Simulation summary

Q: What does WC give for Ni2In3 (P-3m1, trigonal)?
A: The formation enthalpy is -0.2 eV per atom.
Measurements on it find a formation enthalpy of -104 kJ/mol, or -0.215 eV per atom (at 298 K).

Task: estimate the DFT-PBE result for FeSbAs (Pmn21, orthorhombic) (biaxial ε∥ = -1%, (001) plane).
Answer: total energy per atom referenced to zero strain 3.348 meV atom⁻¹ and average in-plane normal stress (+ tensile, − compressive) -3.021 GPa